First-principles data

Compound  Symmetry  System  Functional  Remark  Result  expt.
Rb2RhF6  P-3m1  (11-20) surface, 8.8 Å film  HSE06  doubtful: it includes the strain energy of another functional's geometry  surface energy 0.32 J/m²  -
CaLaZn  I4mm  (100) surface, 9.0 Å film  SevenNet-l3i5 (machine-learned potential)  -  surface energy 0.52 J/m²  -
Ti2Pd2Au2InAl  P-4m2  neutral Au-on-Ti antisite (8-fold site), 32-atom cell, from the pure elements  PBEsol  -  defect formation energy 1.38 eV  -
Ba2SrCaSe2S2  P2/m, no. 10  -  PBEsol  -  volume 29.6 Å³ per atom  -
Y4Ag2InGa  R-3m  -  PBEsol  -  density of states within about 0.2 eV of the Fermi level 0.874 states/eV per atom; shear modulus (Hill average) 30.18 GPa; Young's modulus (Hill average) 79.54 GPa; elastic constant C11 115.7 GPa; elastic constant C12 57.67 GPa; elastic constant C13 44.74 GPa  -
RbIO3  Pmn2_1, no. 31  -  HSE06  -  calculated smallest direct gap 4.117 eV  RbIO3 (R3m): band gap = 4.0 eV (powder)
YAu6Al  C2/m, no. 12  -  r2SCAN  -  density of states within about 0.2 eV of the Fermi level 0.278 states/eV per atom; shear modulus (Hill average) 22.80 GPa; Young's modulus (Hill average) 64.43 GPa; Poisson's ratio (Hill average) 0.413; longitudinal speed of sound in a polycrystal 3.236 km/s; transverse speed of sound in a polycrystal 1.244 km/s  -
La2Pd2In  P4/mbm  Pt substituting for Pd, 1 in 12  r2SCAN+SOC  -  density of states within about 0.4 eV of the Fermi level 0.621 states/eV per atom  -
Ca3MgPd8  Cm  neutral Pd vacancy (site 4 of 4), 36-atom cell  HSE06  -  density of states within about 0.4 eV of the Fermi level 0.355 states/eV per atom  -
Co3Zn2Ge2  R-3m, no. 166  (0001) facet, 12.9 Å thick  r2SCAN  -  mean distance to the nearest neighbour 2.388 Å; distance between the film's outermost nuclei 11.29 Å; shortest distance between two atoms 2.294 Å  -
Ti3Se2  I4/mmm, no. 139  tellurium-on-selenium substitution, 1 in every 10 substituted  LDA  -  density of states within about 0.4 eV of the Fermi level 0.697 states/eV per atom  -
TaCoCuAl  F-43m, no. 216  -  PBEsol  without LO-TO splitting  top optical phonon 303 cm⁻¹  -
Pd9Sn2Pb  P-3m1, no. 164  -  MACE-MPA-0 (machine-learned potential)  -  bulk modulus 145 GPa  -
MgZn3S2Te2  P3m1, no. 156  gallium-on-magnesium substitution (next to 3 S and 1 Te), 1 in every 6 substituted  r2SCAN  -  lattice constant a 4.125 Å; lattice constant c 27.07 Å; mean distance from the doped site to its 4 nearest neighbours 2.592 Å; change in volume per atom 0.284 %  -
stibnite Sb2S3  Pnma  Se substituting for Sb (5-fold site), 1 in 16  r2SCAN+rVV10  -  calculated widest gap near the Fermi level 0.494 eV; calculated gap between filled and empty levels 0.000 eV  undoped Sb2S3 (Pnma): band gap = 1.78 eV (direct)
Au12Cu3Zn  P4/mmm, no. 123  -  r2SCAN  -  energy of formation -0.05 eV per atom  -
RuO2  P4_2/mnm, no. 136  -  PBEsol  -  density of states within about 0.2 eV of the Fermi level 0.582 states/eV per atom  -
W3VS7Te  P3m1, no. 156  neutral sulfur-site vacancy (site 4 of 7), pure-element reservoirs, 36-atom supercell  MS0  doubtful: it includes the strain energy of another functional's geometry  defect formation energy 3.22 eV  -
TiNb4Ge3  I4/mcm, no. 140  -  MS1  doubtful: it includes the strain energy of another functional's geometry  energy of formation -0.60 eV per atom  -
Pb2HgO2Cl2  C2/m, no. 12  (010) facet, 9.7 Å thick  SevenNet-l3i5 (machine-learned potential)  -  surface energy 0.25 J/m²  -
Au3Cu  Pmmm, no. 47  (110) facet, 4.1 Å thick  vdW-DF-cx  doubtful: it includes the strain energy of another functional's geometry  surface energy 1.68 J/m²  -
Mg3MnO4  I4/mmm, no. 139  (100) facet, 4.3 Å thick  r2SCAN+rVV10  not the ground state  electron affinity 2.02 eV  -
NaTbS2  R-3m, no. 166  -  r2SCAN  -  volume 22.8 Å³ per atom  -
cubic TiAl3  -  -  OFR2  -  volume 15.3 Å³ per atom  -